DFT results

At the Boltzmann equation in PET-MAD, on a structure that the potential relaxed and DFT didn't level, tetragonal Be₂ZnAs₂ [P4̄m2, no. 115] (temperature: 300) shows a share of the lattice thermal conductivity that is tunnelling between modes at 300 K by the Boltzmann equation in a learned potential of 2.57 %, a share of the heat-carrying phonons' scattering that is by four-phonon collisions at 300 K by the Boltzmann equation in a learned potential of 16.2 %, a free path beyond which half of the heat is carried at 300 K by the Boltzmann equation in a learned potential of 17.8 nm, a lattice thermal conductivity along a at 300 K by the Boltzmann equation in a learned potential of 7.37 W/(m K), a lattice thermal conductivity along b at 300 K by the Boltzmann equation in a learned potential of 7.37 W/(m K) and a lattice thermal conductivity along c at 300 K by the Boltzmann equation in a learned potential of 4.76 W/(m K).
At the r²SCAN+rVV10 level, rhombohedral Sc₃In₃Te₄I₄ [R3m, no. 160] shows a shear modulus of 12 GPa and a Young's modulus of 32 GPa.
At the r²SCAN+U with independent particles and G0W0's gap level, rhombohedral BiCrO₃ [R3c, no. 161] (gap: G0W0, wavelength: 193, thickness: 500) shows a spread of the onset of absorption between polarisations of 0.05 eV, an absorption coefficient at 193 nm of 149.96 per μm, a limiting solar efficiency of a film 500 nm thick of 4.5 %, an electronic permittivity by independent particles of 6.64 and a Abbe number of 11.8.
According to r²SCAN, orthorhombic NaCoPtO₄ [Imma, no. 74] has a formation energy of -1.21 eV per atom.
According to r²SCAN, columbite-type SnO₂ (temperature: 300, grain: 20) has a lattice thermal conductivity in its best direction at 300 K by the Boltzmann equation in r2SCAN of 31.33 W/(m K), a mean lattice thermal conductivity with one isotope of each element at 300 K by the Boltzmann equation in r2SCAN of 29.11 W/(m K), a share of the heat-carrying phonons' scattering that is by four-phonon collisions at 300 K by the Boltzmann equation in r2SCAN of 2.4 %, a free path beyond which half of the heat is carried at 300 K by the Boltzmann equation in r2SCAN of 96.7 nm, a lattice thermal conductivity along a at 300 K by the Boltzmann equation in r2SCAN of 27.57 W/(m K) and a lattice thermal conductivity along b at 300 K by the Boltzmann equation in r2SCAN of 25.14 W/(m K). Experimentally, SnO2 (rutile, P42/mnm) has a thermal conductivity of 55 W/(m K) (in the basal plane).
At the G₀W₀@r²SCAN level, Zr5Sn3S [P63/mcm] shows a lifetime of electrons at 2 eV by G0W0 of 6.4 fs, an inelastic mean free path of electrons at 2 eV by G0W0 of 1.6 nm, an inelastic mean free path of electrons at 5 eV by G0W0 of 0.4 nm, a lifetime of holes at 2 eV by G0W0 of 7.2 fs and an inelastic mean free path of holes at 2 eV by G0W0 of 1.5 nm.
At the r²SCAN level, tetragonal Mo₂TcSe [P4/nmm, no. 129] shows a density of 9.00 g/cm³, a cohesive energy of 5.08 eV/atom and a states at Fermi level of 0.944 per eV per atom.
At the r²SCAN level, monoclinic Sc₂GaSi [P2₁/m, no. 11] shows a shear modulus of 67 GPa and a Young's modulus of 163 GPa.
According to DD-RSH-CAM, tetragonal KVCl₆ [I4̄, no. 82] has a theoretical band gap of 3.18 eV.
According to r²SCAN, orthorhombic Mg₄SiN₄ [Cmcm, no. 63] has a formation energy of -0.96 eV per atom.
At the r²SCAN+rVV10 level, cubic Cs₃BiSe₃ [P2₁3, no. 198] shows a theoretical least direct gap of 2.32 eV.
At the r²SCAN level, the (110) facet of tetragonal Li₃Cd₂SiAs [P4̄m2, no. 115] shows a surface energy of 0.69 J/m².
According to r²SCAN+rVV10, trigonal Al₂SbTe [P3̄m1, no. 164] has a formation energy of -0.29 eV per atom.
According to vdW-DF-cx, orthorhombic K₂PdPoSe [Imm2, no. 44] has a formation energy of -0.75 eV per atom.
According to r²SCAN+rVV10, orthorhombic K₂AgAu [Pmma, no. 51] has a ratio of the second-greatest to the greatest of the three principal plasma energies of 0.86, a share of sunlight that a flat surface absorbs of 64 %, a transmittance of daylight through a film 10 nm thick of 49 %, a plasmonic quality −ε1/ε2 at 633 nm of 0.00, a reflectance at 633 nm of 34 % and a contrast of the reflectance between polarisations at 633 nm of 33 points.
According to r²SCAN+D4, tetragonal YHf [P4/nmm, no. 129] has a formation energy of 0.15 eV per atom.
At the r²SCAN+rVV10, from the optical spectrum level, orthorhombic Pt₇S₈ [Pmmm, no. 47] shows a plasma energy of the free electrons of 1.78 eV.
At the r²SCAN+rVV10 level, orthorhombic ordered Ga₀.₅Al₀.₅N [Pmn2₁, no. 31] shows a net magnetic moment of 0.00 μB per atom.
At the r²SCAN level, orthorhombic NiSc₄N₄H [Immm, no. 71] shows a shear modulus of 143 GPa and a Young's modulus of 347 GPa.
According to r²SCAN, tetragonal PON [P4₁, no. 76] has a formation energy of -1.26 eV per atom. In experiments on PON (alloy, I-42d), the formation enthalpy is -371.7 kJ/mol (298 K, high-temperature solution calorimetry in sodium molybdate melt).
At the HSE06 with spin-orbit coupling level, orthorhombic CuAsS₂ [Pnma, no. 62] shows a theoretical band gap of 1.15 eV.
At the Meep, on r²SCAN with the gap of HSE06 level, monoclinic Ca₃Mg₂Al₄Si₄P₂ [C2/m, no. 12] (gap: HSE06, wavelength: 365, period: 100, width: 30, height: 150) (remark: a lower bound) shows a wire-grid extinction ratio at 365 nm of 67.6 dB.
According to r²SCAN, trigonal La₈Ac₃TlPo₁₂ [P3̄m1, no. 164] has a net magnetic moment of 0.00 μB per atom.
According to r²SCAN, orthorhombic MgCd₂S₃ [Cmc2₁, no. 36] has a net magnetic moment of 0.00 μB per atom.
According to r²SCAN, rutile MnF2 [P42/mnm] has a density of 3.95 g/cm³, an energy above competing phases of -158 meV/atom and a cohesive energy of 4.55 eV/atom. Experimentally, it has a density of 3.891 g/cm³ (298 K) and a cohesive energy of 4.44 eV per atom (heats of formation).
At the r²SCAN level, hexagonal V₃AlB₈ [P6̄m2, no. 187] shows a formation energy of -0.53 eV per atom.
At the GGA-PBEsol level, the (100) surface of SrPd2Al2 [I4/mmm] shows a surface energy of 1.09 J/m².
According to Boltzmann equation in r²SCAN, Be4Te3Se [P-43m] (temperature: 300) has a mean lattice thermal conductivity in r2SCAN at 300 K of 40.3 W/(m K), a lattice thermal conductivity in its worst direction at 300 K by the Boltzmann equation in r2SCAN of 40.32 W/(m K), a ratio of the best direction's lattice thermal conductivity to the worst's at 300 K by the Boltzmann equation in r2SCAN of 1.00, a mean width of the phonons, as a share of their frequency, at 300 K by the Boltzmann equation in r2SCAN of 0.33 % and a share of the lattice thermal conductivity that is tunnelling between modes at 300 K by the Boltzmann equation in r2SCAN of 0.43 %.
At the HSE level, cubic LuAlO₃ [Ia3̄, no. 206] shows a theoretical band gap of 6.25 eV.
At the r²SCAN level, the (212) surface of IrZnGa2 [P42/mnm] shows a surface energy of 1.40 J/m².
At the DD-r²SCANH with spin-orbit coupling level, rhombohedral MgAl₂Se₄ [R3̄m, no. 166] shows a theoretical band gap of 2.62 eV.
At the Boltzmann equation in r²SCAN+rVV10 level, B1 MgS (temperature: 300, grain: 20) shows a mean lattice thermal conductivity at 300 K by the Boltzmann equation in r2SCAN of 19.00 W/(m K), a lattice thermal conductivity in its worst direction at 300 K by the Boltzmann equation in r2SCAN of 19.00 W/(m K), a ratio of the best direction's lattice thermal conductivity to the worst's at 300 K by the Boltzmann equation in r2SCAN of 1.00, a mean width of the phonons, as a share of their frequency, at 300 K by the Boltzmann equation in r2SCAN of 1.21 %, a share of the lattice thermal conductivity that is tunnelling between modes at 300 K by the Boltzmann equation in r2SCAN of 0.98 % and a mean lattice thermal conductivity in r2SCAN with dispersion forces at 300 K in grains of 20 nm of 8.4 W/(m K).